Computed values

* Mn3Co3Ga2 (space group R-3m): DFT-PBE (remark: doubtful) net spin moment 0.31 Bohr magnetons per atom
* AgCrMn3O8 (space group C2/m): PBE+U net spin moment 0.00 Bohr magnetons per atom
* GdCo3Ge2 (space group P-62m): PBE+U net spin moment 1.16 Bohr magnetons per atom
* Sr4Co2In2O9 (space group Fmmm): PBE+U net spin moment 0.00 Bohr magnetons per atom
* MnFeCoIn (space group F-43m): DFT-PBEsol net spin moment 1.35 Bohr magnetons per atom
* Ca2FeMoAs4 (space group P-4m2), at 6 GPa: DFT-r2SCAN net spin moment 0.31 Bohr magnetons per atom
* RuCoPdNi (space group Pmmm), -3% biaxial strain in the (001) plane: DFT-PBE net spin moment 0.95 Bohr magnetons per atom
* VSe (space group Cmcm), +2.25% shear strain between [010] and [001]: DFT-PBEsol net spin moment 0.00 Bohr magnetons per atom
* Fe2Ni2O (space group Cmmm): DFT-PBEsol net spin moment 1.50 Bohr magnetons per atom
* Re3Co3Pt2 (space group Amm2): DFT-PBE net spin moment 0.56 Bohr magnetons per atom
* Hf2VS6 (space group P-3m1): PBE+D3(BJ) net spin moment 0.11 Bohr magnetons per atom
* MnFeAs2O6 (space group Cm), +1% biaxial strain in the (001) plane: DFT-PBE net spin moment 0.84 Bohr magnetons per atom
* Fe3CoPt4 (space group C2/m), +1% uniaxial strain along [001], other dimensions held: DFT-PBEsol net spin moment 1.55 Bohr magnetons per atom
* MnP4 (space group I4/mmm), started as Immm: DFT-PBE (remark: not the ground state) net spin moment 0.30 Bohr magnetons per atom
* NbV2MoSe6 (space group R3): DFT-r2SCAN (remark: doubtful) net spin moment 0.28 Bohr magnetons per atom
* CdCoF4 (space group Cmmm), spins ferromagnetic: revPBE+U net spin moment 0.50 Bohr magnetons per atom
* MnZnSe2 (space group C2/m): DFT (LDA) net spin moment 0.00 Bohr magnetons per atom
* TaMnSi (space group Ima2): DFT-PBE net spin moment 0.00 Bohr magnetons per atom
* Fe3Co2Ni (space group P4/mmm), +5.4% shear strain between [100] and [001]: DFT-PBEsol net spin moment 2.04 Bohr magnetons per atom
* Co2Cr2O7 (space group Fdd2): PBE+U net spin moment 0.00 Bohr magnetons per atom
* Mn2NiO3 (space group P-3m1): PBE+U net spin moment 0.00 Bohr magnetons per atom
* SrMnNiF7 (space group C2): PBE+U net spin moment 0.20 Bohr magnetons per atom
* MnSnBi (space group Fmmm), -2.25% biaxial strain in the (010) plane, other dimensions held: DFT-PBE net spin moment 0.97 Bohr magnetons per atom
* NiO, isolated sheet, +1% biaxial strain in its plane: MS2 net spin moment 0.62 Bohr magnetons per atom
* Fe (space group Fm-3m): WC (remark: doubtful) net spin moment 0.00 Bohr magnetons per atom [measured: Fe (Im-3m): saturation moment per atom = 2.219 μB (0 K)]
* Ni, +0.8% uniaxial strain along [001]: SCAN net spin moment 0.74 Bohr magnetons per atom [measured: unstrained Ni (fcc, Fm-3m): saturation moment per atom = 0.6 μB]
* V6Ni7Ga16 (space group Fm-3m): DFT-PBE net spin moment 0.26 Bohr magnetons per atom
* Co (space group Fm-3m): DFT-PBEsol net spin moment 1.63 Bohr magnetons per atom [measured: net moment = 1.75 μB/atom (extrapolated to 0 K, by extrapolation from cubic alloys)]
* CaCrCl5 (space group C2/c), spins ferromagnetic: DFT-PBEsol net spin moment 0.43 Bohr magnetons per atom
* Mg3CuCl8, isolated sheet, -0.8% biaxial strain in its plane: DFT-PBE net spin moment 0.08 Bohr magnetons per atom
* LaMnZn2 (space group P4/mmm), -2.25% biaxial strain in the (001) plane, other dimensions held: DFT-PBE net spin moment 0.80 Bohr magnetons per atom
* TaMn3B4 (space group Pm): DFT-PBE net spin moment 0.22 Bohr magnetons per atom